Calculations on HP3-silicon(IV) sulfide (+1.5% uniaxial strain parallel to [110]) with r2SCAN yield a lattice constant a of 5.592 Å, a lattice constant c of 8.618 Å, a density of 2.273 g/cm³, a mean distance to the nearest neighbour of 2.136 Å, a shortest distance from Si to its first shell of neighbours of 2.136 Å and a longest distance from Si to its first shell of neighbours of 2.137 Å. In the lab, unstrained SiS2 (I-42d) shows a = 5.42, c = 8.718 Å (X-ray diffraction). In the lab, unstrained SiS2 (Ibam) shows a density of 2020 kg/m³ (298 K).
With PBEsol, we obtain for ordered InAs0.8Sb0.2 [R3m] an elastic constant C44 of 21.66 GPa, a Poisson's ratio (Hill average) of 0.302, a Vickers hardness (empirical estimate) of 3.604 GPa, a longitudinal speed of sound in a polycrystal of 3.869 km/s, a transverse speed of sound in a polycrystal of 2.062 km/s and an elastic Debye temperature of 222.1 K.
With LDA, we obtain for 3R-tungsten disulphide (-2.4% uniaxial strain parallel to [1-100]) a calculated smallest direct gap of 2.048 eV. Experiment gives unstrained WS2 (3R, R3m) a smallest direct gap of 2.06 eV (77 K, A exciton transition energy, exciton binding not added).
With r2SCAN, we obtain for NbCd3 [Pm-3m] a volume of 19.5 Å³/atom. Experimentally, it has a volume of 18.72 Å³/atom (diffraction).
With PBEsol, we obtain for Rb2NbSeCl5 [I4mm] (at 4 GPa) a calculated smallest direct gap of 1.159 eV.
Calculations on A-type Y2O3 [P-3m1] (+1.8% shear strain between [0001] and [11-20]) with MACE-MPA-0+D3(BJ) (machine-learned potential) yield an energy relative to the unstrained cell of 1.211 meV/atom and a shear stress of 1.586 GPa.
With LDA, we obtain for KNaGe2H6 [Pm] a calculated band gap of 2.00 eV.
Calculations on NaSrP [P4/nmm] with r2SCAN yield a volume of 32.8 Å³/atom.